Task: estimate the r2SCAN result for the sodium barium gallium arsenide Na3Ba3GaAs4 (space group P63mc, #186).
Answer: calculated least direct gap 0.73 eV

Task: estimate the r2SCAN result for the palladium germanide Pd3Ge2 (space group Cmcm, #63).
Answer: volume 15.8 Å³ per atom

Task: estimate the HSE06 result for the sodium magnesium tantalum oxide Na3MgTaO5 (space group P-1, #2).
Answer: calculated band gap 6.00 eV

As measured, Fe2O3 (R-3c) has an ordered moment of 5 μB (α, corundum, for Fe, approximate, neutron diffraction) and a saturation magnetisation of 0.00276 T (hematite (α), weak parasitic ferromagnetism, approximate).
Task: estimate the r2SCAN result for alpha-ferric oxide.
Answer: largest atomic moment 3.70 μB, magnetisation 0.00 T and lead of parallel spins over the best other order -398 meV per magnetic atom

Q: What does r²SCAN+rVV10 give for HgSc2SiO6 (space group P-1)?
A: The volume is 11.7 Å³ per atom.

Task: estimate the r²SCAN+rVV10 result for NaIn2Bi (space group Cmcm).
Answer: shear modulus 7.2 GPa and Young's modulus 20 GPa

Task: estimate the derived from VASP (r²SCAN) and from the RPA on formation and cohesion (on r²SCAN's orbitals) result for the indium tantalum fluoride InTaF6 (space group R-3, #148).
Answer: excess of the RPA's formation energy over the functional's 0.16 eV per atom

Q: What does HSEsol give for CsBe(SO4)F (space group P213, #198)?
A: The energy of formation is -2.32 eV per atom.

Q: What does r2SCAN give for C1b MnPtSb?
A: The shear modulus is 35 GPa and the Young's modulus is 96 GPa.

Q: What does r²SCAN+U give for MnTa2O6 (space group P42/mnm)?
A: The shear modulus is 89 GPa and the Young's modulus is 231 GPa.

Task: estimate the r2SCAN result for Sc2ZrFe3Ge3 (space group Pnma).
Answer: volume 16.3 Å³ per atom

Task: estimate the r²SCAN+rVV10 result for ZnGe2P2 (space group C2, #5).
Answer: density 4.46 g/cm³, energy above competing phases 9 meV/atom and cohesive energy 3.59 eV/atom

Q: What does r2SCAN give for In3Ge2 (space group P-3m1)?
A: The energy of formation is 0.07 eV per atom.

Task: estimate the r2SCAN result for MgBe2H6 (space group P21/c).
Answer: volume 9.1 Å³ per atom

Task: estimate the r2SCAN result for Sc5Co8Sn3 (space group Pm-3m).
Answer: shear modulus 80 GPa and Young's modulus 195 GPa

Experiment gives BiVO3 (Pm-3m) a bulk modulus of 165 GPa (synchrotron powder XRD on decompression in a diamond anvil cell).
Q: What does r²SCAN+U give for the bismuth vanadium oxide BiVO3 (space group Cc, #9)?
A: The bulk modulus is 124 GPa.

Task: estimate the r²SCAN+U result for SrLuCuFeO5 (space group P4mm, #99).
Answer: density 6.96 g/cm³ and energy above competing phases 28 meV/atom

Q: What does HSE06 give for La2Tc3O9 (space group C2/c)?
A: The energy of formation is -2.32 eV per atom.

Q: What does r²SCAN+rVV10 give for the (4-3-11) Rh2Te6O15 surface (space group R-3, #148) (remark: may be polar)?
A: The surface energy is 0.87 J/m².

Task: estimate the r²SCANh result for Sc(BH4)3 (space group Fm-3c, #226).
Answer: calculated band gap 4.76 eV

Q: What does r²SCAN+rVV10 give for FeAlSb (space group P3m1)?
A: The density is 5.42 g/cm³, the energy above competing phases is 112 meV/atom, the cohesive energy is 3.90 eV/atom and the states at Fermi level is 0.35 per eV per atom.

Task: estimate the r²SCAN+rVV10 result for AlSnAsO4 (space group Pmc21, #26).
Answer: energy of formation -2.06 eV per atom

Q: What does r2SCAN give for Sr2B (space group P63/mmc)?
A: The volume is 38.4 Å³ per atom.

Task: estimate the r2SCAN result for the chromium gallium germanide CrGa4Ge (space group P4/mmm, #123).
Answer: volume 18.9 Å³ per atom

Q: What does PBEsol give for intermetallic NbVMn4 (space group F-43m, #216)?
A: The bulk modulus is 269 GPa.

Q: What does r²SCAN+U give for BaNi2Cl6 (space group Fd-3m)?
A: The energy of formation is -1.42 eV per atom.

Q: What does HSE06 give for FrNdCdPo2Te (space group Cmcm) (remark: 4f levels left out)?
A: The calculated least direct gap is 1.75 eV and the calculated band gap with spin-orbit coupling is 1.17 eV.

Task: estimate the r2SCAN result for the nickel zirconium tungsten nitride NiZrWN4 (space group Cmcm, #63).
Answer: calculated least direct gap 0.93 eV

Task: estimate the r²SCAN+rVV10 result for Zn2Sn2As3P (space group Cc, #9).
Answer: density 5.34 g/cm³, energy above competing phases 3 meV/atom and cohesive energy 3.13 eV/atom

Q: What does r2SCAN give for ScAlSiO5 (space group P21/c, #14)?
A: The volume is 12.7 Å³ per atom.

Q: What does r2SCAN give for Ca5VP4 (space group P21/m)?
A: The largest atomic moment is 0.96 μB, the magnetisation is 0.00 T, the size of the spin polarisation at Fermi level is 0.00 % and the lead of parallel spins over the best other order is -16.9 meV per magnetic atom.

Q: What does r²SCAN+rVV10 give for the lead titanium oxide Pb3TiO5 (space group P21, #4)?
A: The bulk modulus is 31 GPa.